MACE-MPA-0 (machine-learned potential) gives orthorhombic MnRu8Pt2Pd (Amm2) (remark: not the ground state) a volume of 14 Å³/atom.
r2SCAN gives Hf4ZrAg5 (P4/mmm) a volume of 19 Å³/atom.
r2SCAN+D3(BJ) gives C8H4Sb2 (P21/c) a volume of 17 Å³/atom.
PET-OMat-S (machine-learned potential) gives tetragonal FePd6Ir (P4/mmm) a volume of 15 Å³/atom.
PET-MAD-S 1.6+D3(BJ) (machine-learned potential) predicts that ZnS (P63mc) (at 7.5 GPa) has a volume of 18 Å³/atom. Experiment gives ZnS (16-layer polytype, P63mc) at ambient pressure a volume of 19.78 Å³/atom (diffraction).
r2SCAN predicts that orthorhombic ordered PbSe0.5S1.5 (Pmc2_1) has a volume of 25 Å³/atom.
r2SCAN predicts that orthorhombic ordered Cd0.5Zn0.5Te (Pmm2) has a volume of 32 Å³/atom.
r2SCAN predicts that orthorhombic TiNiPt2AlGa (Pmm2) (ordered Pmm2 structure with 50% unlike-atom pairs) has a volume of 14 Å³/atom.
r2SCAN+D3(BJ) predicts that trigonal KTlBiH (P3m1) has a volume of 29 Å³/atom.
PET-MAD-S 1.6 (machine-learned potential) predicts that orthorhombic ordered NbSn1.5Ge0.5 (Fdd2) has a volume of 21 Å³/atom.
LDA predicts that orthorhombic PtNi (Pmmn) (+2% uniaxial strain parallel to [001]) has a volume of 13 Å³/atom.
HSE06 gives BaSrCl4 (P4/mmm) (+1.6% biaxial strain in the (110) plane) a volume of 32 Å³/atom.
PET-OMat-S (machine-learned potential) gives orthorhombic MgYPd (Pnma) a volume of 22 Å³/atom.
PET-OMat-S (machine-learned potential) gives monoclinic Mn2Au4Ag3 (C2/m) a volume of 17 Å³/atom.
r2SCAN predicts that rhombohedral Rh4Ru (R-3m) has a volume of 14 Å³/atom.
r2SCAN predicts that rhombohedral Ru2CoNi2Al3 (R3m) (+1% uniaxial strain parallel to [1-100]) has a volume of 12 Å³/atom.
r2SCAN gives monoclinic Li3CrH6 (C2/m) a volume of 8 Å³/atom.
r2SCAN gives trigonal Sn9Si2C (P3m1) (-2.4% uniaxial strain parallel to [1-100]) a volume of 29 Å³/atom.
PBEsol predicts that monoclinic Mo4CrW5Co2 (C2/m) has a volume of 15 Å³/atom.
HSEsol gives Mn6GaGe (P4/mmm) (+1% biaxial strain in the (100) plane) (remark: doubtful) a volume of 16 Å³/atom.
PET-OMat-S (machine-learned potential) gives orthorhombic uranium digermanide (Cmmm) a volume of 20 Å³/atom.
PBEsol predicts that tetragonal RbHg4Bi3 (P4/mmm) has a volume of 32 Å³/atom.
EAM (force field) gives PtCu2Al3 (P-3m1) a volume of 14 Å³/atom.
SCAN+rVV10 gives hexagonal MgPtGa (P6_3/mmc) a volume of 16 Å³/atom.